Computed values

RhNiMg4 in Cmmm, orthorhombic, -3% (010) biaxial strain, out-of-plane dimension fixed by HSE06 (remark: without LO-TO splitting) -> top optical phonon 340 cm-1
Lu2C3N6 in R-3c, rhombohedral by r2SCAN -> volume 15.2 Å³/atom; vs experimental value: volume 15.13 Å³/atom (293 K, diffraction)
Mg3Sc in P63/mmc, hexagonal by r2SCAN -> energy of formation -0.04 eV/atom
CuCa2O3 in Immm, orthorhombic by r2SCAN -> volume 12.4 Å³/atom; vs experimental value: volume 12.56 Å³/atom (diffraction)
GeS in P4/nmm, tetragonal by HISS -> calculated band gap 1.25 eV; vs experimental value: GeS (Pnma): band gap 1.6 eV
Hf4PbGeAs6 in I-42m by r2SCAN (remark: without LO-TO splitting) -> top optical phonon 248 cm-1
LiFeBr4 in I-4, on the lattice of LiFeCl4 by PBEsol+U -> net moment 0.83 μB/atom
TiCrRu2Ir4 in P4/mmm by PBEsol -> transverse speed of sound in a polycrystal 3.416 km/s, elastic Debye temperature 473.4 K
1T-HfSe2 in P-3m1, trigonal, at 1 GPa by HSE06+D3(BJ) -> calculated smallest direct gap 1.966 eV; vs experimental value: HfSe2 (1T, P-3m1) at ambient pressure: smallest direct gap 2.02 eV (reflectivity)
Lu2YF3Br6 in C2/m, monoclinic by r²SCAN+D3(BJ) -> mean distance from Lu to its 2 nearest neighbours 2.117 Å
CuMgBa in P4/nmm, tetragonal, lattice parameters set to BaMgAu values by LDA -> density of states within about 0.2 eV of the Fermi level 0.794 states/eV per atom
TlLuK2I6 in R3, rhombohedral by PET-OMAD-S (machine-learned potential) -> bulk modulus 13 GPa